crystal; symmetry; case; theory; remark; result; measured
CaMg2Se3; Immm; -; PBEsol; -; theoretical band gap 2.2 eV; -
Ta2Pd; I4/mcm; -; EAM (force field); -; "shear modulus (Hill average) 60.22 GPa; Young's modulus (Hill average) 165.8 GPa; elastic constant C11 303.4 GPa; elastic constant C12 232.6 GPa; elastic constant C13 173.3 GPa; elastic constant C33 271.6 GPa"; -
zinc-blende BeSe; F-43m; -; PBEsol; -; static permittivity 8; -
GaAl3N3As; Cm; at 2 gigapascals; PBEsol; -; lowest optical phonon at the zone centre (negative if imaginary) 98.22 cm⁻¹; -
Cd5PbSSe5; R3; lattice fixed to that of Cd5HgSSe5; PET-MAD-S 1.6 (machine-learned potential); doubtful: a control may not isolate what it is meant to, or may not be quite as described; lowest optical phonon at the zone centre (negative if imaginary) 22.15 cm⁻¹; -
NbV5; P-3m1; -; AM05; -; volume 14 Å³/atom; -
SrLaAuSTe2; Cmcm; -; HISS; -; theoretical band gap 1.7 eV; -
Ca2LaNbO6; R3; biaxially strained by +2% in the (0001) plane, cell otherwise fixed; r²SCAN+rVV10; -; theoretical smallest direct gap 4.233 eV; -
perovskite KZnF3; Pm-3m; -; PET-MAD-S 1.6 (machine-learned potential); -; "mean lattice thermal conductivity at 300 K 3.452 W/(m K); mean lattice thermal conductivity at 300 K with a single isotope of each element 3.464 W/(m K)"; thermal conductivity = 5.5 W/(m K) (295 K)
V2MnFeRu4; I4/mmm; -; r²SCAN+rVV10; -; volume 13 Å³/atom; -
Sr2Mn2OTe2F2; I4/mmm; lattice fixed to that of Sr2Mn2OSe2F2; HSE06; -; "theoretical smallest direct gap 2.496 eV; largest spin moment on one atom 4.186 μB"; -
B20 RuSi; -; biaxially strained by -3% in the (111) plane, cell otherwise fixed; PBEsol; -; "energy relative to the unstrained cell 44.51 meV/atom; mean in-plane stress, positive in tension -19.82 GPa"; -